Computed values

TiPtAl2 [Fm-3m] / PBEsol (remark: without LO-TO splitting) / ω<sub>max</sub>(Γ): 327 1/cm
ordered Ge<sub>2.5</sub>Si<sub>0.5</sub>N<sub>4</sub> [Pm], sheared by +2.4% between the [010] and [001] axes / CHGNet 0.3.0 (machine-learned potential) / elastic strain energy: 0.644 meV per atom / σ<sub>shear</sub>: 0.704 GPa
TiNi<sub>4</sub>Al [F-43m], biaxial ε<sub>∥</sub> = -1.6%, (001) plane / MEAM (force field) / elastic strain energy: 4.570 meV per atom / half-trace of the in-plane stress tensor (compression negative): -3.825 GPa
ordered Sn<sub>0.25</sub>Si<sub>0.75</sub>O<sub>2</sub> [P2/m], biaxial ε<sub>∥</sub> = +1.6%, (001) plane / PBEsol / longest Si–neighbour distance in the first coordination sphere: 1.853 angstrom / out-of-plane strain normal to (001): -1.573 %
barium ruthenium trioxide [Cmmm], constrained to the SrRuO<sub>3</sub> lattice / PBEsol / density of states within about 0.4 eV of the Fermi energy: 0.657 states/eV per atom / spin polarization near the Fermi level: 0.02 % / maximum site-projected spin moment: 0.561 μ_B
HfPt<sub>2</sub>S<sub>6</sub> [C2/m] / PBE+D3(BJ) / wavenumber of the lowest-lying optical phonon at the Brillouin zone centre (negative if imaginary): -31.33 1/cm
C1 Ni2 Si1 Sm1 [Cmcm, #63] / PBE / a: 3.765 angstrom / b: 10.83 angstrom / unit-cell parameter c: 6.763 angstrom
HfTi<sub>2</sub>Ta<sub>3</sub>N<sub>6</sub> [Pmm2] / r2SCAN (remark: doubtful: it includes the strain energy of another functional's geometry) / E<sub>form</sub>: -1.47 eV per atom
TaWTe<sub>4</sub>, 2D slab, -1% equibiaxial in-plane strain / revPBE / work function: 4.58 eV
dicobalt silicide [P6<sub>3</sub>/mmc] / PBEsol / volume: 10.4 A^3/atom; vs observed: Co2Si (Pnma): volume = 10.89 Å³/atom (diffraction)
hexagonal diamond elemental tin [P6<sub>3</sub>/mmc], biaxial ε<sub>∥</sub> = -2%, (11-20) plane / GFN1-xTB (tight binding) / volume: 33.8 A^3/atom; vs observed: unstrained Sn (I41/amd): volume = 27.05 Å³/atom (diffraction)
Sn2Si2CGe3 [R3m], -2% biaxial strain in the (0001) plane / PBE / density of states within about 0.2 eV of the Fermi energy: 0.119 states/eV per atom
elpasolite Na<sub>2</sub>LiAlH<sub>6</sub>, +2% strain along the [110] axis, no transverse cell relaxation / HSE06@PBE / calculated VBM–CBM gap: 3.66 eV
PbZnO<sub>2</sub> [P4mm], uniaxially strained by +2.4% along [110] / LDA (remark: doubtful: it includes the strain energy of another functional's geometry) / elastic strain energy: 14.69 meV per atom
ordered Zr<sub>0.5</sub>Ti<sub>0.5</sub>Si [Pmn2<sub>1</sub>], P = 2.5 GPa / PBE / density of states within about 0.2 eV of the Fermi energy: 0.303 states/eV per atom
Tb<sub>2</sub>Ni<sub>3</sub>Si<sub>5</sub> [Ibam] / PBE / E<sub>form</sub>: -0.80 eV per atom